## ordered W₀.₂₅Mo₀.₇₅S₁.₇₅Te₀.₂₅ [P3m1, trigonal]
MACE-MPA-0+D3(BJ) (machine-learned potential) results
atomic volume: 18 A^3/atom

## TaAl [P4/mmm, tetragonal], [001] axis strained uniaxially by +1%
DFT-PBEsol results
atomic volume: 16 A^3/atom

## TiSnS₄ [Imma, orthorhombic], [010] axis strained uniaxially by +0.5%
SevenNet-l3i5 (machine-learned potential) results
atomic volume: 23 A^3/atom

## CuSbSe₂ [P2₁/m, monoclinic]
PBE+D3(BJ) results
atomic volume: 23 A^3/atom

## NaBiSeTe [P3m1]
DFT-PBEsol results
atomic volume: 35 A^3/atom

## MoRu [P-6m2, hexagonal]
PET-OMat-S (machine-learned potential) results
atomic volume: 15 A^3/atom

## bcc Fe [Im-3m], +0.75% uniaxial strain along [110]
PET-OMat-S (machine-learned potential) results
atomic volume: 11 A^3/atom
experiment: unstrained Fe (Im-3m): volume 11.84 Å³/atom (diffraction)

## 1T-SnSe₂
PBE+rVV10L results
atomic volume: 27 A^3/atom
experiment: volume 25.74 Å³/atom (diffraction)

## LiPtF₆ [R-3, rhombohedral], (0001)-plane biaxial strain: +1.5%
PET-OMat-S (machine-learned potential) results
atomic volume: 14 A^3/atom

## PtS₂ [P6₃mc, hexagonal]
PBE+D3(BJ) results
atomic volume: 19 A^3/atom
experiment: PtS2 (P-3m1): volume 18.26 Å³/atom (diffraction)

## Fe₆Co₅Ni [Pmmm, orthorhombic], [010] axis strained uniaxially by -0.8%
EAM (force field) results
atomic volume: 11 A^3/atom

## cubic Li₃Bi [Fm-3m, cubic]
DFT-PBE results
atomic volume: 19 A^3/atom

## hexagonal close-packed Mg
DFT-PBEsol results
atomic volume: 22 A^3/atom
experiment: volume 23.79 Å³/atom (diffraction)

## ordered Ta₀.₅Nb₀.₅N [Fdd2, orthorhombic]
MACE-MPA-0 (machine-learned potential) results
atomic volume: 11 A^3/atom

## Ag6STeI2 [C2], -0.75% uniaxial strain along [001]
DFT-PBE results
atomic volume: 27 A^3/atom

## MnCoOS [Cm, monoclinic]
DFT-PBE results
atomic volume: 14 A^3/atom

## Ba₂TiRuO₆ [Fm-3m, cubic]
DFT-r2SCAN results
atomic volume: 13 A^3/atom

## Ni₃Ag₃In₂ [Pm, monoclinic]
PET-OMat-S (machine-learned potential) results
atomic volume: 16 A^3/atom

## AuAgIn₆ [R-3m, rhombohedral]
DFT-PBE results
atomic volume: 26 A^3/atom

## ordered MgSe₀.₂Te₀.₈ [I-4, tetragonal]
DFT-PBE results
atomic volume: 34 A^3/atom

## Cd₃SSeTe [P3m1, trigonal], (0001)-plane biaxial strain: +3%
SCAN results
atomic volume: 30 A^3/atom

## B2 CsBr
DFT-PBEsol results
atomic volume: 38 A^3/atom

## ordered Ga₀.₅Al₀.₅N [P3m1, trigonal], (0001)-plane biaxial strain: -0.5%
DFT-PBEsol results
atomic volume: 11 A^3/atom

## ordered CuIn₀.₇₅Ga₀.₂₅O₂ [P2/m, monoclinic], at p = 3 GPa
MACE-MPA-0 (machine-learned potential) results
atomic volume: 13 A^3/atom